(101) Co$_{2}$Sb$_{2}$Sr surface (I4/mmm), 12.0 Å film | r²SCAN | net spin moment 0.58 Bohr magnetons per atom
Fe$_{5}$GeMn$_{6}$ (Cmmm) | r²SCAN | net spin moment 1.68 Bohr magnetons per atom
Fe$_{5}$Zn (Cmmm) | PBEsol | net spin moment 1.85 Bohr magnetons per atom
Co$_{2}$Ge, film with its surfaces parallel to the (100) planes, about 7 Å thick, with Ni for the outermost Co | r²SCAN | net spin moment 0.67 Bohr magnetons per atom
(11-20) PtU surface (R-3m), 8.5 Å film | LDA | net spin moment 0.44 Bohr magnetons per atom
In$_{4}$MgMnS$_{5}$Se$_{3}$ (Cm) | PBEsol | net spin moment 0.35 Bohr magnetons per atom
Co2Ni (I4/mmm), (110) surface, 8.6 Å film | AM05 | net spin moment 1.35 Bohr magnetons per atom
Ge$_{2}$NiPr (Cmcm) | r²SCAN | net spin moment 0.56 Bohr magnetons per atom [experimental value: saturation moment per atom 0.6375 μB (along b, 5 K, SQUID magnetometry at 5 T along the easy b axis)]
Mn3Fe4Co2Ni (Pmmm), (110) surface, 8.0 Å film | PBEsol (remark: doubtful) | net spin moment 0.75 Bohr magnetons per atom
(10-10) CuGdIn surface (P-62m), 12.8 Å film | r²SCAN | net spin moment 2.65 Bohr magnetons per atom
(11-20) CrO$_{6}$OsTl surface (P312), 7.6 Å film | PBEsol | net spin moment 0.11 Bohr magnetons per atom
(100) CrHf$_{2}$N$_{4}$Ti surface (I-4m2), 8.8 Å film | r²SCAN | net spin moment 0.41 Bohr magnetons per atom
Ag$_{2}$F$_{8}$Rh (C2/m) | r²SCAN (remark: doubtful: it relaxed to a cell whose proportions differ from the given one's by over 8%) | net spin moment 0.27 Bohr magnetons per atom
NdRhSi$_{3}$ (I4mm) | PBEsol+SOC | net spin moment 0.65 Bohr magnetons per atom
Se$_{8}$V$_{3}$W (Cm), 2D sheet, 2 layers | HSEsol | net spin moment 0.25 Bohr magnetons per atom
Sc5MnCu4 (P4/mmm), (110) surface, 9.0 Å film | HSE06 (remark: doubtful) | net spin moment 0.27 Bohr magnetons per atom
Mn2HfWO8 (Cmmm) | HSE06 (remark: not the ground state) | net spin moment 0.67 Bohr magnetons per atom
CoFeNi$_{5}$Pt (Immm) | HISS (remark: doubtful: the cell isn't fully relaxed) | net spin moment 1.25 Bohr magnetons per atom
Cr$_{2}$Mg$_{2}$O$_{7}$, film with its surfaces parallel to the (110) planes, about 15 Å thick (on the ordered crystal's own axes), with S for the outermost O | HISS | net spin moment 0.18 Bohr magnetons per atom
CrFe$_{2}$Pt$_{9}$ (P4/mmm) | PBEsol | net spin moment 0.96 Bohr magnetons per atom
Y2FeGa6 (Fm-3m) | PBEsol+SOC | net spin moment 0.18 Bohr magnetons per atom
TaCo2Ni, (0001) film, about 12 Å thick (on the ordered crystal's own axes) | HSE06 | net spin moment 0.42 Bohr magnetons per atom
(110) β-Co$_{2}$O$_{7}$P$_{2}$ surface, 15.0 Å film | r²SCAN (remark: doubtful: the cell isn't fully relaxed) | net spin moment 0.55 Bohr magnetons per atom
MnFeAl (P4/nmm) | PBEsol | net spin moment 0.59 Bohr magnetons per atom
(100) BFe surface (Cmcm), 5.7 Å film | HSE06 | net spin moment 1.26 Bohr magnetons per atom
Au$_{2}$CoMn$_{2}$NNi$_{3}$ (Fmm2) | optB88-vdW | net spin moment 0.91 Bohr magnetons per atom
AuTi, film with its surfaces parallel to the (100) planes, about 14 Å thick, with Cu for the outermost Au | vdW-DF | net spin moment 0.43 Bohr magnetons per atom
(100) Cr$_{2}$O$_{6}$Re surface (P4$_{2}$/mnm), 9.0 Å film | r²SCAN+rVV10 | net spin moment 0.78 Bohr magnetons per atom
(100) As$_{2}$BaFeMn surface (I-4m2), 3.9 Å film | HSE06 | net spin moment 1.40 Bohr magnetons per atom
SrCoAsO6 (P312), (11-20) surface, 9.7 Å film | HSE06 | net spin moment 0.22 Bohr magnetons per atom
ScMnGe (P4/nmm), (001) surface, 13.4 Å film | vdW-DF2 | net spin moment 0.69 Bohr magnetons per atom
CoPt2Cu (P4/mmm), (110) surface, 7.6 Å film | LDA | net spin moment 0.65 Bohr magnetons per atom